Computed values

Task: estimate the revPBE result for LiAgBi₂I₈ (C2/m).
Answer: theoretical band gap 0.98 eV

Q: What does HSE06 give for ordered CaZr₀.₅Ti₀.₅O₃ (I4/m)?
A: The theoretical band gap is 4.43 eV.

Q: What does HSE06 give for RbAlF₄ (P4/mbm)?
A: The theoretical band gap is 9.48 eV.

Task: estimate the HSE06@PBE result for the (112̄0) wurtzite GaP surface (t_film = 3.8 Å).
Answer: theoretical band gap 2.73 eV
Experimentally, GaP (wurtzite, P63mc) has a band gap of 2.13 eV (nanostructure, 4 K).

Q: What does PBE0@PBE give for CdI2-type GeI₂ (P3̄m1)?
A: The theoretical band gap is 3.28 eV.
Experiment gives it a band gap of 2.59 eV (optical measurement).

Task: estimate the GGA-PBEsol result for periclase (MgO).
Answer: theoretical band gap 4.98 eV
Measurements on MgO (Fm-3m) find a band gap of 7.8 eV (direct).

Q: What does GGA-PBEsol give for 4H-SiC (P63mc)?
A: The theoretical band gap is 2.11 eV.
In the lab, SiC (P63mc) shows a band gap of 3.26 eV (4H, 300 K).

Task: estimate the r2SCAN+rVV10 result for B1 NaF.
Answer: theoretical band gap 7.29 eV
As measured, it has a band gap of 11.5 eV.

Q: What does GGA-PBE give for the (010) M'-YTaO₄ surface (P2/c) (t_film = 10.8 Å)?
A: The theoretical band gap is 4.12 eV.
In the lab, YTaO4 (P2/c) shows an optical gap of 5.1 eV (at an unstated temperature, from absorption and luminescence, on a powder).

Task: estimate the HSEsol result for the (010) surface of Ge2SSe (Cm) (9.6 Å film).
Answer: theoretical band gap 0.95 eV
In experiments on bulk Ge2SSe (alloy, Pnma), the band gap is 1.28 eV (optical absorption).

Task: estimate the GGA-PBE result for the (010) Ni₂GaAs surface (Pmc2₁) (t_film = 17.4 Å).
Answer: theoretical band gap 0.00 eV

Q: What does AM05 give for the (111) fluorite-type CoSi₂ surface (Fm3̄m) (t_film = 18.4 Å)?
A: The theoretical band gap is 0.00 eV.

Task: estimate the HSE06@PBE result for ordered Sr₀.₅Ca₀.₅Br₂ (R3̄m).
Answer: theoretical band gap 5.08 eV

Task: estimate the PBE0 result for Hf₂ZrSiO₈ (I4̄).
Answer: theoretical band gap 6.72 eV

Task: estimate the HSE06 result for the (100) ordered Ge₀.₅Si₀.₅O₂ surface (P4̄2₁m) (t_film = 8.7 Å).
Answer: theoretical band gap 4.68 eV

Task: estimate the HSE06@PBE result for Rb₂SnBr₂Cl₄ (I4/mmm).
Answer: theoretical band gap 3.08 eV

Task: estimate the r²SCAN result for the (11-20) surface of MgSnSTe (R3m) (14.2 Å film).
Answer: theoretical band gap 1.19 eV

Q: What does LDA give for the (010) NaSc₂AgO₄ surface (C2/m) (t_film = 8.0 Å)?
A: The theoretical band gap is 2.59 eV.

Q: What does HSE06 give for KMg2AsS (I-4m2)?
A: The theoretical band gap is 1.73 eV.

Task: estimate the rVV10 result for CdI2-type SnSe₂ (remark: doubtful: the gap is so narrow that the bands may be crossed or inverted).
Answer: theoretical band gap 0.14 eV
Experimentally, SnSe2 (P-3m1) has a band gap of 1.0 eV (1T layered hexagonal (trigonal), optical absorption).

Task: estimate the AM05 result for BaSrTiNbO₆ (F4̄3m).
Answer: theoretical band gap 0.00 eV

Task: estimate the revPBE result for TiW4 (R-3m).
Answer: theoretical band gap 0.00 eV

Task: estimate the HSE06 result for the (11-20) surface of Al2AsSb (R3m) (12.7 Å film).
Answer: theoretical band gap 1.36 eV

Task: estimate the GGA-PBEsol result for the (100) SrPd₂As₂ surface (I4/mmm) (t_film = 4.4 Å).
Answer: theoretical band gap 0.00 eV
As measured, bulk SrPd2As2 (I4/mmm) has a band gap of 0 eV (a metal, no gap).